Formula  Space group  Method  Remark  Result  measured
Au1 Sr2 Zn1  Amm2, orthorhombic  r2SCAN  -  ħω_p 3.82 eV; rms band velocity at the Fermi level 5.18 ×10⁵ m/s; ρ_0λ product 20.2 ×10⁻¹⁶ Ω m²; ω_p,min 2.96 eV; plasma frequency along the direction where it is highest 4.57 eV; ρ_0λ along the best axis 15.6 ×10⁻¹⁶ Ω m²  -
Au4 Ga3 Mg1 Sr2  P-4m2, tetragonal  r2SCAN  -  Im ε_inter at ħω = 0.5 eV 105; Im ε_inter at ħω = 0.75 eV 42; Im ε_inter at ħω = 1 eV 25; Im ε_inter at ħω = 1.25 eV 24; Im ε_inter at ħω = 1.5 eV 20; Im ε_inter at ħω = 2 eV 14  -
As2 Ge1 Te4  R-3m, rhombohedral  HSE06 + SOC  -  CBM effective mass 0.16 mₑ  -
Mg4 Ni1 Pd1  P4/mmm, tetragonal  r2SCAN  metallic, and in good metals electrons carry most of the heat  K/G 1.80; longitudinal acoustic velocity 5.13 km/s; shear wave velocity 2.89 km/s; average elastic wave velocity v_m 3.22 km/s; Debye temperature 372 K; lower limit of lattice thermal conductivity 0.91 W/(m·K)  -
Cu1 In5  P4/mmm, tetragonal  r2SCAN  -  average QTAIM atomic volume of Cu 15.5 Å3; average QTAIM atomic volume of In 24.7 Å3  -
Ag5 Br8 Cu1  I-4, tetragonal  r2SCAN+U+rVV10  -  magnetization 0.041 T; spin polarization P at the Fermi energy -23 %  -
Cu1 Si1 Y1  P6_3/mmc, hexagonal  r2SCAN  -  atomic volume 18.6 Å³ per atom  volume = 18.49 Å³/atom (diffraction)
MgPd5As2  C2/m  r2SCAN  -  average QTAIM charge of Mg 1.62 e; average QTAIM charge of Pd -0.30 e; average QTAIM charge of As -0.05 e  -
Sr2FeF6  P21/c  HSE06  -  magnitude of the largest Fe magnetic moment within atomic spheres 3.42 μB  -
Bi1 Ce1 N2 Np1  I4mm, tetragonal  r2SCAN  -  unscreened Drude plasma frequency ħω_p 3.52 eV; energy of the lowest-lying plasmon 14.87 eV; total solar absorptance of an opaque surface 53 %; visible light transmission (VLT) through a 10 nm film 43 %; average interband ε₂ between 800 and 2500 nm 19  -
Ga1 Se8 Ti4  R-3m, rhombohedral  r2SCAN  -  average QTAIM atomic volume of Ga 16.9 Å3; average QTAIM atomic volume of Ti 9.8 Å3; average QTAIM atomic volume of Se 30.5 Å3  -
Nd3 O7 P1  C2/m, monoclinic  r2SCAN  -  formation energy -3.44 eV atom⁻¹  -
As1 P2 Ru3 Sc3  P-62m, hexagonal  r2SCAN  -  abs(C_Q) for Ru 28.6 MHz; highest pure quadrupole resonance frequency of ruthenium 8.56 MHz; principal EFG component V_zz at the As site -3.71 ×10²¹ V/m²; As quadrupolar asymmetry parameter η_Q 0.00; abs(C_Q) for As 27.9 MHz; highest pure quadrupole resonance frequency of arsenic 14.0 MHz  -
C5H16N2O11S2U  P-1, triclinic  r2SCAN  -  r2SCAN band gap without spin-orbit coupling 2.44 eV  -
Ni2 Rh1 Sb1  C2/m, monoclinic  r2SCAN  -  Sb 5p orbital occupancy per atom 3.4; occupied Sb 5p band center relative to the Fermi level -5.25 eV  -
Ba3 O7 Os1  P4/mbm, tetragonal  r2SCAN  -  ab-plane effective electron mass 1.8 mₑ; electron effective mass along the c axis 3.3 mₑ  -